Calculated properties

When In2Ni in P4/mmm is calculated with HSE06, the density of states within about 0.2 eV of the Fermi energy is 0.354 states/eV per atom and the mean Fermi velocity ⟨vF⟩ is 10.29 10⁵ m/s.
We ran PBEsol on Pt3Rh in Pmmm and found that its total EPC strength λ is 0.536 and its average distance an electron travels between collisions at 300 K is 4.493 nm.
When cesium silver bismuth bromide double perovskite ((001) biaxial strain, ε = +1.5%) is calculated with HSE06, the mass density is 4.669 g/cm^3, the average nearest-neighbor distance is 3.073 Å, the shortest Ag nearest-neighbour distance is 2.781 Å, the largest Ag–ligand distance in the first coordination shell is 2.927 Å and the strain component in the direction normal to (001) is -1.289 %.
When TiScB4 in P6/mmm (1:1 superlattice) is calculated with r²SCAN+D3(BJ)-ATM, the density of states within about 0.4 eV of the Fermi energy is 0.235 states/eV per atom, the unscreened plasma energy averaged over polarisation directions is 5.383 eV, the Drude ħω_p (ab-plane component) is 5.478 eV, the Drude plasma frequency for light polarized along c is 5.186 eV, the ⟨ρλ⟩ (orientational average) is 11.11 10⁻¹⁶ Ω m² and the ab-plane ρ × λ is 10.62 10⁻¹⁶ Ω m².
We ran PBEsol on RbCdAs in P4/nmm (remark: without LO-TO splitting) and found that its highest-frequency Γ mode without LO–TO splitting is 170 cm-1.
When Cr2La2O3Se2 in I4/mmm is calculated with r2SCAN (remark: not the ground state), the E_form is -2.4 eV atom⁻¹.
We ran HSE06 on SnNi2Sb in P-6m2 and found that its density of states within about 0.4 eV of the Fermi energy is 0.335 states/eV per atom.
We ran r²SCAN+SOC on V2MoN in C2/m and found that its E_form is -0.7 eV atom⁻¹.
We ran PBEsol on In4AlPAs4 in I-4m2 and found that its theoretical minimum direct band gap is 0.182 eV.
When NbTa2AsP2 in Amm2 (under uniaxial strain of -2% in the [001] direction) is calculated with r2SCAN, the largest P–ligand distance in the first coordination shell is 2.547 Å and the mean strain normal to the load axis is 0.537 %.
When CsKGe2F6 in Pm is calculated with HSE06, the theoretical minimum direct band gap is 5.010 eV.
We ran r²SCAN+D3(BJ) on Be2SbN3 in Cmc21 (at a pressure of 10 GPa) (remark: without LO-TO splitting) and found that its highest-frequency Γ mode without LO–TO splitting is 828 cm-1.
When Sn3RuSr in I4mm is calculated with PBEsol, the E_form is -0.4 eV atom⁻¹.
When Cu5Co in P2/m is calculated with HSE06, the theoretical VBM–CBM gap is 0.0 eV.
We ran PBEsol on KRbCs2Cl3F in Pm and found that its average electronic part of the relative permittivity is 2.376 and its isotropically averaged refractive index n(λ → ∞) is 1.542.
When NaBO2 in Cmc21 (+1.5% uniaxial strain along [010]) is calculated with PBEsol, the lowest zone-center optical phonon frequency (negative if imaginary) is 60.71 cm-1.
We ran PBEsol+D3 on I2BrF in C2/m (remark: doubtful: it relaxed to a cell whose proportions differ from the given one's by over 8%) and found that its average volume per atom is 29 Å^3/atom.
We ran SevenNet-l3i5 (machine-learned potential) on Sc2Co3Ir in R-3m and found that its K0 is 156 GPa.
When ZnAu2MgCa in F222 is calculated with HSE06, the density of states within about 0.4 eV of the Fermi energy is 0.363 states/eV per atom.
When RhMnBaP2 in I-4m2 is calculated with r2SCAN, the theoretical VBM–CBM gap is 0.0 eV.
We ran MACE-MPA-0 (machine-learned potential) on Hf4O in Pm-3m (remark: without LO-TO splitting) and found that its highest-frequency Γ mode without LO–TO splitting is 367 cm-1.
When germanium phosphide (GeP) in R-3m is calculated with rev-vdW-DF2, the average volume per atom is 22 Å^3/atom. In the lab, GeP (C2/m) shows a volume of 20.75 Å³/atom (90 K, diffraction).
We ran WC on Hf2TiB6 in P6/mmm and found that its theoretical VBM–CBM gap is 0.0 eV.
When K3AlGa2O6 in C2/m is calculated with r2SCAN, the E_form is -2.1 eV atom⁻¹.